Simulation summary

TiTa (space group R-3m)
functional: PBEsol
ρ_calc: 10.90 g/cc
mean NN distance: 2.907 angstrom
length of lattice vector a: 2.913 angstrom
unit-cell parameter c: 14.23 angstrom
shortest Ti–X distance (X any atom): 2.907 angstrom

Zr2WVO8 (space group Cmmm), biaxially strained by -1.5% in the (001) plane
functional: r²SCAN
length of lattice vector a: 6.619 angstrom
lattice parameter b: 6.695 angstrom
unit-cell parameter c: 6.398 angstrom
ρ_calc: 6.386 g/cc
mean NN distance: 1.966 angstrom
minimum first-shell coordination distance d_min of V: 1.999 angstrom

hcp Co (space group P63/mmc), +3.6% biaxial strain in the (0001) plane
functional: PBEsol
volume: 10.9 Å³/atom
measured: unstrained Co (P63/mmc): volume 11.07 Å³/atom (diffraction)

Ru2CoPdSi8 (space group R3m)
functional: PBE
formation energy: -0.25 eV per atom

rock-salt InN (space group Fm-3m)
functional: SCAN
volume: 12.6 Å³/atom
measured: InN (P63mc): volume 15.39 Å³/atom (diffraction)

A-type lanthanum oxide, -4.5% (11-20) biaxial strain, out-of-plane dimension fixed
functional: PBEsol
direction-averaged hole mass mh (harmonic mean): 1.248 m_0
E_strained − E_unstrained: 60.50 meV per atom
average in-plane stress (tensile positive): -14.62 GPa

TiMo2SnS8 (space group C2/m), biaxially strained by -0.8% in the (001) plane
functional: r²SCAN
calculated band-gap energy: 0.00 eV

Si5C3 (space group Cm), -2.4% (001) biaxial strain, out-of-plane dimension fixed
functional: r²SCAN
mean NN distance: 1.831 angstrom
minimum first-shell coordination distance d_min of Si: 1.848 angstrom
maximum first-shell bond length around silicon: 2.249 angstrom

Ga5P3As2 (space group Imm2), on the lattice of In5P3As2
functional: PET-OMAD-S+D3(BJ) (machine-learned potential)
incompressibility: 23 GPa

NbPtS2Se2 (space group P3m1)
functional: LDA
formation energy: -0.72 eV per atom

InBP2 (space group R3m), pressure: 1.5 GPa
functional: PBEsol
length of lattice vector a: 3.596 angstrom
unit-cell parameter c: 18.76 angstrom
ρ_calc: 4.447 g/cc
mean NN distance: 2.108 angstrom
minimum first-shell coordination distance d_min of B: 1.928 angstrom
maximum first-shell bond length around boron: 2.156 angstrom

cubic mercury telluride, same cell size and shape as CdTe
functional: PBEsol
remark: doubtful
Hill-averaged shear modulus GH: 13.24 GPa
E_VRH: 36.28 GPa
elastic stiffness constant C11: 56.21 GPa
elastic stiffness constant C12: 41.78 GPa
elastic stiffness constant C44: 19.86 GPa
Hill-averaged Poisson ratio: 0.370
measured: unstrained HgTe (F-43m): shear modulus 14.6 GPa (290 K, Hill average from single-crystal stiffnesses), Young's modulus 39.4 GPa (290 K, Hill average from single-crystal stiffnesses), C12 36.76 GPa (single crystal, 290 K, ultrasonic), C44 21.16 GPa (single crystal, 290 K, ultrasonic), Poisson's ratio 0.344 (isotropic average of measured elastic constants); unstrained HgTe (zincblende, F-43m): C11 54.8 GPa (290 K)